DFT results

| compound | space group | system | measured | functional | result |
|---|---|---|---|---|---|
| hexagonal RbScO₂ | P6₃/mmc | at 4.5 GPa | - | GW (G0W0 from r2SCAN) | calculated smallest direct gap 6.142 eV |
| SnSi5 | P3m1 | +1.5% biaxial strain in the (0001) plane | - | SCAN | calculated smallest direct gap 0.613 eV |
| MgCdSTe | R3m | +2% biaxial strain in the (0001) plane | - | PBEsol | calculated smallest direct gap 0.849 eV |
| orthorhombic Sr₂OI₂ | Ibam | +2% biaxial strain in the (100) plane, other dimensions held | - | HSEsol+SOC | calculated smallest direct gap 3.928 eV |
| AuTlBr4 | C2/m | -2.25% biaxial strain in the (010) plane | - | SCAN | calculated smallest direct gap 1.068 eV |
| orthorhombic thallium(I) orthovanadate | Imm2 | - | - | HSE06 | calculated smallest direct gap 3.592 eV |
| PBiO5 | C2/c | - | - | DD-r2SCANH | calculated smallest direct gap 3.418 eV |
| orthorhombic Ba₂SrO₃ | Immm | - | - | mBJ | calculated smallest direct gap 3.646 eV |
| monoclinic Au₂InGaSe₂Te₂ | C2 | - | - | r2SCAN | calculated smallest direct gap 0.299 eV |
| rutile-type silicon(IV) oxide | - | - | optical gap = 8.75 eV (single crystal, 290 K, optical absorption threshold) | SCAN | calculated smallest direct gap 6.478 eV |
| cubic LiYAuGa | F4̄3m | - | - | HSE06 | calculated smallest direct gap 1.409 eV |
| rhombohedral Ga₇NAs₆ | R3 | - | - | PBEsol | calculated smallest direct gap 0.232 eV |
| Ruddlesden-Popper dibarium stannate | I4/mmm | +2% uniaxial strain along [110] | - | r2SCAN | calculated smallest direct gap 3.702 eV |
| ilmenite-type zinc metatitanate | - | - | band gap = 3.1 eV | WC | calculated smallest direct gap 3.082 eV |
| monoclinic ditin trioxide | C2/m | -1% biaxial strain in the (001) plane | - | HSE06+D3(BJ) | calculated smallest direct gap 2.413 eV; energy relative to the unstrained cell 1.355 meV/atom; mean in-plane stress, positive in tension -1.491 GPa |
| trigonal Ga₂SeS | P3m1 | - | - | r2SCAN+D3(BJ)-ATM | calculated smallest direct gap 1.804 eV |